DFT results

Heusler Co2MnSn
functional: r2SCAN
density: 9.19 g/cm³
energy above competing phases: -19 meV/atom
cohesive energy: 4.12 eV/atom
states at Fermi level: 0.38 per eV per atom

C40 chromium disilicide
functional: HSE06
calculated band gap: 1.4 eV
experiment: band gap = 0.35 eV (C40, single crystal)

MnFeSi2 in P21, (101) surface
functional: r2SCAN
work function: 5.0 eV

GeTe2 in I-42d
functional: r²SCAN+rVV10
formation energy: 0.0 eV per atom

Sr5FeMo4O15(11-1) surface in C2/m
functional: r2SCAN
surface energy: 1.3 J/m²

YMgCu4 in F-43m
functional: r2SCAN
formation energy: -0.2 eV per atom

Pt4Si in Pbcm, (001) surface
functional: r2SCAN
surface energy: 1.3 J/m²

perovskite thulium cobaltite
functional: r²SCAN+U
remark: 4f moments left out
magnetic moment: 0.0 μB per atom

D019 Sc3In(30-31) surface
functional: r2SCAN
work function: 3.7 eV

Magnéli phase V5O9
functional: r²SCAN+U
calculated band gap once filled with Li: 0.28 eV

ScAl2CON in R3m
functional: HSE06
calculated least direct gap: 3.35 eV

Ba4FeNbO8 in Cmmm
functional: HSE06
largest atomic moment: 4.02 μB
magnetisation: 0.00 T
lead of parallel spins over the best other order: -10 meV per magnetic atom

Th2C in R-3m, no spin
functional: r2SCAN
shear modulus: 26.4 GPa
Young's modulus: 69.2 GPa

K2HgSnSe4(100) surface in I-42m
functional: r2SCAN
surface energy: 0.2 J/m²

Fe6GaSi in P4/mmm
functional: PBEsol+DMFT at 600 K with a fixed double counting
magnetic ions' share of the states at the poorer edge of the gap by DMFT, taken as 0 if there is no gap or a wide band sets it: 0.00 %
mean lasting moment of the Fe atoms by DMFT: 1.47 μB

Na5Ni9O16 in P2/m
functional: r²SCAN+U
magnetic moment: 0.2 μB per atom

NbNiRh2 in R-3m
functional: r2SCAN
remark: the magnetic order is undecided
largest atomic moment: 0.40 μB
magnetisation: 0.10 T
size of the spin polarisation at Fermi level: 14 %
lead of parallel spins over the best other order: 1 meV per magnetic atom

vanadium oxydifluoride in Cc
functional: r²SCAN+U
magnetic moment: 0.0 μB per atom

ErCuIn in P-62m
functional: r2SCAN
remark: 4f moments left out
magnetic moment: 0.0 μB per atom

rhombohedral BiAlO3 in R3c
functional: r2SCAN
bulk modulus: 133 GPa

Ti3Co5 in Cmmm
functional: r2SCAN
largest atomic moment: 1.93 μB
magnetisation: 0.59 T
size of the spin polarisation at Fermi level: 54 %
lead of parallel spins over the best other order: 38 meV per magnetic atom

Pr3Co3Ga in Cmcm
functional: PBEsol
volume: 20 Å³ per atom

TiTe3 in P21/m, (100) surface
functional: r²SCAN+rVV10
surface energy: 0.3 J/m²

Zr2Ni3Ga5 in Cmc21
functional: r2SCAN
density: 7.86 g/cm³
energy above competing phases: 19 meV/atom
cohesive energy: 4.53 eV/atom
states at Fermi level: 0.36 per eV per atom

Hf2MoO6 in Pbcn
functional: HSE06
calculated least direct gap: 1.75 eV
density: 8.46 g/cm³

orthorhombic potassium magnesium chloride
functional: r2SCAN
shear modulus: 18 GPa
Young's modulus: 45 GPa

tantalum arsenide in I41md
functional: r2SCAN
shear modulus: 104 GPa
Young's modulus: 264 GPa

monoclinic sulfur hexafluoride(111) surface
functional: r²SCAN+rVV10
surface energy: 0.1 J/m²

zircon-type gadolinium vanadate
functional: r²SCAN+U
volume: 14 Å³ per atom
experiment: volume = 13.63 Å³/atom (diffraction)

Fe7Ni5(061) surface in Cmmm
functional: r2SCAN
surface energy: 2.3 J/m²

CdAsP in I212121
functional: r²SCAN, quasi-harmonic to first order
mean linear thermal expansion at 300 K by r2SCAN: 8.5 10⁻⁶/K
mean linear thermal expansion from 300 to 1000 K by r2SCAN: 9.1 10⁻⁶/K
mean Grüneisen parameter at 300 K by r2SCAN: 0.73
thermal pressure coefficient at 300 K by r2SCAN: 1.16 MPa/K
thermal expansion along a at 300 K by r2SCAN: 7.9 10⁻⁶/K
thermal expansion along b at 300 K by r2SCAN: 3.6 10⁻⁶/K

CaAg2GeSe4 in P-42m
functional: AFQMC on cohesion (against r²SCAN)
correction by AFQMC to the cohesive energy: 0.01 eV per atom